{"compound": "TiVN2", "space_group": "Pmmn", "method": "r2SCAN meta-GGA", "theoretical bandgap [eV]": 0.00}
{"compound": "CoPdGe", "space_group": "P4/nmm", "method": "r2SCAN meta-GGA", "theoretical bandgap [eV]": 0.00}
{"compound": "La5Th8PuAm", "space_group": "P3m1", "method": "r2SCAN+rVV10", "theoretical bandgap [eV]": 0.00}
{"compound": "titanium(IV) oxide", "space_group": "Pmmn", "method": "r2SCAN+U+rVV10", "theoretical bandgap [eV]": 3.58, "lab value": "TiO2 (anatase, I41/amd): band gap = 3.2 eV (bulk value)"}
{"compound": "BaAuF6", "space_group": "C2/m", "method": "HSE06 hybrid DFT", "theoretical bandgap [eV]": 2.53}
{"compound": "CaB3O4(OH)3", "space_group": "P21/c", "method": "r2SCAN0", "theoretical bandgap [eV]": 8.85}
{"compound": "NbCrCo2", "space_group": "F-43m", "method": "r2SCAN meta-GGA", "theoretical bandgap [eV]": 0.00}
{"compound": "Cd2Ta2O7", "space_group": "Fd-3m", "method": "r2SCAN meta-GGA", "theoretical bandgap [eV]": 2.63, "lab value": "band gap = 3.35 eV"}
{"compound": "Ba3La2Sb4", "space_group": "P212121", "method": "r2SCAN meta-GGA", "theoretical bandgap [eV]": 0.73}
{"compound": "SrFe2SiO5", "space_group": "P63", "method": "r2SCAN+U", "theoretical bandgap [eV]": 1.74}
{"compound": "MnTiN2", "space_group": "P63mc", "method": "HSE06 hybrid DFT", "theoretical bandgap [eV]": 1.54}
{"compound": "MnPtSi2", "space_group": "P21/m", "method": "DFT (PBEsol)", "theoretical bandgap [eV]": 0.00}
{"compound": "Ca3Sc", "space_group": "P312", "method": "r2SCAN meta-GGA", "theoretical bandgap [eV]": 0.00}
{"compound": "Nb5Co4Ge", "space_group": "R3m", "method": "r2SCAN meta-GGA", "theoretical bandgap [eV]": 0.00}
{"compound": "BiMoO4", "space_group": "C2/c", "method": "r2SCAN+rVV10", "theoretical bandgap [eV]": 0.00}
{"compound": "spinel tricobalt tetraselenide", "method": "HSE06 hybrid DFT", "theoretical bandgap [eV]": 1.18}
{"compound": "MoCuAsS", "space_group": "R3m", "method": "HSE06 hybrid DFT", "theoretical bandgap [eV]": 0.59}
{"compound": "Mn3InAl5", "space_group": "Amm2", "method": "r2SCAN meta-GGA", "theoretical bandgap [eV]": 0.00}
{"compound": "Sc2NiCu", "space_group": "P21/m", "method": "r2SCAN meta-GGA", "theoretical bandgap [eV]": 0.00}
{"compound": "hexagonal FeInO3", "space_group": "P63/mmc", "method": "HSE06 hybrid DFT", "theoretical bandgap [eV]": 3.10}
{"compound": "Mo5O14", "space_group": "P2/m", "method": "r2SCAN+U", "theoretical bandgap [eV]": 0.82}
{"compound": "CoTiO4", "space_group": "I41md", "method": "r2SCAN+U", "theoretical bandgap [eV]": 0.37}
{"compound": "SrRu2As2", "space_group": "I4/mmm", "method": "HSE06 hybrid DFT", "theoretical bandgap [eV]": 0.00, "lab value": "band gap = 0 eV (a metal, no gap)"}
{"compound": "Cu2MoO5", "space_group": "C2/m", "method": "r2SCAN+U", "theoretical bandgap [eV]": 1.08}
{"compound": "Li2AgF6", "space_group": "P-1", "method": "HSE06 hybrid DFT", "theoretical bandgap [eV]": 3.11}
{"compound": "ε-indium(II) selenide", "method": "G0W0 with spin-orbit coupling", "theoretical bandgap [eV]": 1.39, "lab value": "band gap = 1.31 eV (4 K, near-band-edge photoluminescence peak)"}
{"compound": "SrLuYO4", "space_group": "P-6", "method": "r2SCAN meta-GGA", "theoretical bandgap [eV]": 3.37}
{"compound": "Ba2MoSnAs4", "space_group": "P21/m", "method": "r2SCAN meta-GGA", "theoretical bandgap [eV]": 0.41}
{"compound": "HgCd2BeTe4", "space_group": "I-4", "method": "r2SCAN+rVV10", "theoretical bandgap [eV]": 1.23}
{"compound": "KTlBiF6", "space_group": "Pmmm", "method": "HSE06 hybrid DFT", "theoretical bandgap [eV]": 2.71}
{"compound": "CsVS2", "space_group": "I4122", "method": "HSE06 hybrid DFT", "theoretical bandgap [eV]": 1.14}
{"compound": "K2Co(SeO4)2·2H2O", "space_group": "P-1", "method": "r2SCAN+U", "theoretical bandgap [eV]": 3.68}